Q: What does r2SCAN give for Cd4HgTe5 (space group Imm2) (+0.5% uniaxial strain along [100])?
A: The distance from Cd to its farthest first-shell neighbor is 2.843 Å and the average strain perpendicular to the loading direction is -0.168 %.

Task: estimate the PET-OMAD-S (machine-learned potential) result for MoSiC2 (space group P-4m2, #115) (+2% biaxial strain in the (001) plane).
Answer: V/N 11.7 Å^3/atom

Task: estimate the PET-OMat-S (machine-learned potential) result for NaLiIn2Te2 (space group P-3m1, #164).
Answer: min. optical phonon freq. at Γ (imag. as negative) 54.34 cm-1

Q: What does PBE give for LaYSc2O6 (space group P-6m2, #187) (+2% uniaxial strain along [1-100])?
A: The average strain perpendicular to the loading direction is -0.676 %.

Q: What does PBE+U give for Sr3IrCrO6 (space group R-3c, #167)?
A: The E_f is -2.50 eV atom⁻¹.

Task: estimate the LDA result for TaSbO5 (space group Pm).
Answer: shortest bond length from Sb to its first coordination sphere 1.907 Å and distance from Sb to its farthest first-shell neighbor 2.090 Å

Q: What does PBEsol give for LiAgClBr (space group P4/mmm, #123) (+1.2% biaxial strain in the (100) plane)?
A: The E(ε) − E(0) is 1.002 meV per atom and the average in-plane stress (tensile positive) is 0.706 GPa.

Q: What does LDA give for GaAlN2 (space group P3m1, #156) (+4.5% shear strain between [11-20] and [1-100])?
A: The calculated direct band gap is 2.885 eV.

Q: What does PET-OMAD-S (machine-learned potential) give for anti-Ruddlesden-Popper Ca4Sb2O (space group I4/mmm, #139)?
A: The V/N is 24.8 Å^3/atom.
In experiments on it, the volume is 25.53 Å³/atom (diffraction).

Q: What does LDA give for Ge2Si4C (space group Cm, #8) (-1% biaxial strain in the (010) plane)?
A: The unit cell dimension a is 12.01 Å, the b is 3.652 Å, the unit-cell edge length c is 10.80 Å, the mass density is 3.797 g/cc, the mean nearest-neighbour distance is 2.100 Å and the shortest bond length from Ge to its first coordination sphere is 1.970 Å.

Task: estimate the PBE+D3(BJ) result for PtS2 (platinum disulfide) (space group P-3m1, #164) (+1.6% biaxial strain in the (0001) plane, other dimensions held).
Answer: E(ε) − E(0) 7.967 meV per atom and average in-plane stress (tensile positive) 4.455 GPa

Q: What does rev-vdW-DF2 give for lonsdaleite (carbon)?
A: The calculated band gap is 3.34 eV.
As measured, C (phase not stated) has a band gap of 5.48 eV (extrapolated to 0 K).

Q: What does r2SCAN give for In2CdF4 (space group I4/mmm)?
A: The V/N is 18.6 Å^3/atom.

Q: What does PBEsol give for CdInAlO4 (space group R3m, #160) (remark: doubtful)?
A: The static dielectric constant is 10.5.

Task: estimate the AM05 result for Mg4SSe3 (space group P3m1, #156).
Answer: V/N 26.0 Å^3/atom

Q: What does WC give for CsCu2Br3 (space group Cmcm) (remark: doubtful: it relaxed to a cell whose proportions differ from the given one's by over 8%)?
A: The m_e* is 0.31 m_0.